Computed values

| compound | space group | theory | calculated band-gap energy [eV] | measured |
|---|---|---|---|---|
| BeSn2O5 | Cmcm | HSE06 | 3.78 | - |
| zinc blende AlP | - | r2SCAN | 1.94 | band gap 2.43 eV (zinc blende, 298 K) |
| NaBiW2O8 | I-4 | HSE06 | 4.15 | NaBiW2O8 (alloy, I41/a): band gap 3.5 eV (300 K, optical transmission) |
| CsZnAl2As3 | P42/mmc | HSE06 | 1.00 | - |